Simulation summary

* Mg$_{14}$HfNb (space group Amm2): DFT (r2SCAN) volume 22 Å3/atom
* ZrNi$_{4}$Ag (space group F$\bar{4}$3m): DFT (r2SCAN) volume 13 Å3/atom
* RbTl$_{2}$TiBr$_{6}$ (space group P$\bar{1}$): r²SCAN+U+rVV10 volume 35 Å3/atom
* CsFeOsO$_{6}$ (space group P312): r²SCAN+U volume 17 Å3/atom
* ScRuPdGa (space group F-43m): DFT (r2SCAN) volume 15 Å3/atom
* FeBe$_{5}$ (space group F$\bar{4}$3m): DFT (r2SCAN) volume 8 Å3/atom
* BiInTaO$_{6}$ (space group P4$_{2}$nm): DFT (r2SCAN) volume 13 Å3/atom
* Ga2TeS2 (space group I41md): r²SCAN+rVV10 volume 25 Å3/atom
* YPt$_{2}$Al$_{5}$ (space group Immm): DFT (r2SCAN) volume 18 Å3/atom
* Ni$_{4}$Cu$_{9}$Al$_{11}$ (space group Cmmm): DFT (r2SCAN) volume 13 Å3/atom
* Ca$_{2}$Ga$_{2}$Si (space group C2/m): DFT (r2SCAN) volume 23 Å3/atom
* ScMgZr (space group P4/nmm): DFT (r2SCAN) volume 23 Å3/atom
* Ba$_{2}$Pt$_{3}$RuO$_{12}$ (space group R$\bar{3}$m): DFT (r2SCAN) volume 14 Å3/atom
* ScHfSb (space group I4/mmm): DFT (r2SCAN) volume 23 Å3/atom
* La$_{6}$Sn$_{2}$CO (space group Fm$\bar{3}$m): DFT (r2SCAN) volume 27 Å3/atom
* NaNiRhCl$_{6}$ (space group P$\bar{3}$1c): r²SCAN+U volume 22 Å3/atom
* BaUPO$_{2}$ (space group Cmcm): DFT (r2SCAN) volume 21 Å3/atom
* RhPd$_{2}$AgIn$_{4}$ (space group R$\bar{3}$m): DFT (r2SCAN) volume 18 Å3/atom
* Rh$_{2}$AgSi (space group P4/mmm): DFT (r2SCAN) volume 14 Å3/atom
* C$_{8}$H$_{18}$N$_{2}$O$_{4}$ (space group P$\bar{1}$): r²SCAN+rVV10 volume 8 Å3/atom; vs experiment: volume 8.17 Å³/atom (150 K, diffraction)
* CsTlInCl$_{3}$ (space group C2/m): r²SCAN+rVV10 volume 33 Å3/atom
* Ba$_{3}$InBi (space group C2/m): r²SCAN+rVV10 volume 42 Å3/atom
* CaLaCo (space group C2/m): r²SCAN+rVV10 volume 29 Å3/atom
* CaCu3Ga5 (space group Cmcm): DFT (r2SCAN) volume 17 Å3/atom
* SrSeO$_{3}$ (space group P2$_{1}$/m): DFT (r2SCAN) volume 15 Å3/atom; vs experiment: volume 15.29 Å³/atom (295 K, diffraction)
* Sr$_{4}$InN (space group Cmcm): r²SCAN+rVV10 volume 33 Å3/atom
* Sr$_{2}$YInS$_{5}$ (space group Cmc2$_{1}$): DFT (r2SCAN) volume 24 Å3/atom
* BiCuTeO6 (space group P2/c): r²SCAN+U volume 14 Å3/atom
* Y$_{8}$Ni$_{2}$S (space group C2/m): DFT (r2SCAN) volume 27 Å3/atom
* Pa$_{2}$InSb$_{3}$ (space group P$\bar{4}$m2): r²SCAN+rVV10 volume 27 Å3/atom
* Cu$_{2}$AgAu (space group Fm$\bar{3}$m): DFT (r2SCAN) volume 14 Å3/atom
* AgAuIn (space group P4/nmm): DFT (r2SCAN) volume 19 Å3/atom